KTlPbO₂ (space group C2/m, monoclinic) by r2SCAN+rVV10 => bulk modulus K 37 GPa
SrAg₂Ge₂ (space group I4/mmm, tetragonal) by r2SCAN => bulk modulus K 69 GPa
rhodium silicide (RhSi) (space group Pnma, orthorhombic), no spin by r2SCAN => bulk modulus K 212 GPa
Li₂ThGe₂ (space group P4/nmm, tetragonal), no spin by r2SCAN => bulk modulus K 67 GPa
scheelite-type silver pertechnetate by r2SCAN+rVV10 => bulk modulus K 59 GPa
Ta₃B₄ (space group Immm, orthorhombic) by PBE => bulk modulus K 296 GPa
Hf₄Sb₂H (space group I4mm, tetragonal) by r2SCAN => bulk modulus K 127 GPa
CaPdAs (space group P-6m2, hexagonal), no spin by r2SCAN => bulk modulus K 75 GPa
titanium(III) oxide (Ti₂O₃) (space group P-4m2, tetragonal) by PBE => bulk modulus K 249 GPa [measured: Ti2O3 (R-3c): bulk modulus = 206 GPa (powder, synchrotron X-ray diffraction in a diamond anvil cell)]
NiMnO2(OH)2 (space group C2/m) by r2SCAN+rVV10 => bulk modulus K 127 GPa
cotunnite-type barium fluoride by r2SCAN+rVV10 => bulk modulus K 66 GPa [measured: bulk modulus = 79 GPa (PbCl2 type)]
Na2SrTa2O7 (space group I4/mmm) by r2SCAN => bulk modulus K 127 GPa